Computed values

Task: estimate the DFT (PBEsol) result for Cs2LiGaH4F2 [C2/m, No. 12] (+2% uniaxial strain parallel to [001]).
Answer: strain energy per atom 1.086 meV atom⁻¹ and stress along the uniaxial loading direction (positive for tension) 1.062 GPa

Q: What does DFT-LDA give for ordered In0.5Ga0.5S [P3m1, No. 156]?
A: The conduction-band effective mass is 0.14 m_0.

Q: What does r2SCAN+rVV10 give for rock-salt SnS [Fm-3m]?
A: The bulk modulus B_0 is 62 GPa.
Experimentally, SnS (alpha) has a bulk modulus of 36.6 GPa.

Task: estimate the GW (G0W0@PBE) result for ordered Sn0.5Si0.5O2 [Cmmm, No. 65] (biaxially strained by +2.4% in the (001) plane, cell otherwise fixed).
Answer: theoretical E_gap 3.49 eV

Q: What does DFT (PBE) give for BiTaO4 [Cmc2_1, No. 36] (+0.75% uniaxial strain parallel to [100])?
A: The volume per atom is 14.6 A^3/atom.
When unstrained BiTaO4 (Pnna) is measured, the volume is 13.72 Å³/atom (diffraction).

Q: What does PBE0@PBE give for a two-dimensional (2D) nanosheet of ordered GeTe0.75S0.25 (biaxial strain ε_∥ = +1.6%)?
A: The electron affinity (EA) is 2.96 eV.

Task: estimate the DFT (PBE) result for Sm2Mn17C2 [C2/m].
Answer: cell parameter a 9.565 angstrom, b lattice parameter 8.665 angstrom, lattice parameter c 6.439 angstrom and conventional unit-cell parameter β 98.20 degrees

Q: What does DFT (PBEsol) give for a two-dimensional (2D) nanosheet of ordered Hf0.5Zr0.5Se3 (biaxial strain ε_∥ = +3%) (remark: doubtful)?
A: The electron affinity (EA) is 4.84 eV.

Q: What does DFT (r2SCAN) give for MoSi2-type Hf2Cu [I4/mmm, No. 139]?
A: The lowest zone-centre optic mode frequency (negative when imaginary) is 125.8 cm⁻¹.

Task: estimate the DFT (PBE) result for ordered In0.5GaAl0.5O3 [R3, No. 146].
Answer: lowest zone-centre optic mode frequency (negative when imaginary) 140.5 cm⁻¹

Task: estimate the PET-OMAD-S (machine-learned potential) result for InGaS3 [C2/m, No. 12] ((001) in-plane biaxial strain of +0.5%).
Answer: strain energy per atom 0.434 meV atom⁻¹ and mean in-plane normal stress in the tension-positive convention 0.632 GPa

Task: estimate the DFT (PBEsol) result for KTiSe2 [R3m, No. 160].
Answer: cell parameter a 3.740 angstrom, lattice parameter c 22.90 angstrom, ρ 4.399 g cm⁻³ and average nearest-neighbour interatomic distance 2.747 angstrom

Q: What does GW (G0W0@PBE) give for HgPtF6 [R-3m, No. 166]?
A: The theoretical E_gap is 3.75 eV.

Task: estimate the PBE+D3(BJ) result for Mo4S3Se5 [P3m1] (+0.8% biaxial strain in the (0001) plane).
Answer: (0001) out-of-plane strain -0.308 %

Q: What does DFT (PBEsol) give for a two-dimensional (2D) nanosheet of ordered FeS0.5Te0.5 (uniaxial strain of +1.2% in the sheet plane, transverse to the shortest primitive vector)?
A: The average DOS within approximately ±0.2 eV of the Fermi level is 0.716 states/eV per atom.

Q: What does DFT (PBEsol) give for Ge4Si3C3 [R3m]?
A: The average DOS within approximately ±0.2 eV of the Fermi level is 0.259 states/eV per atom.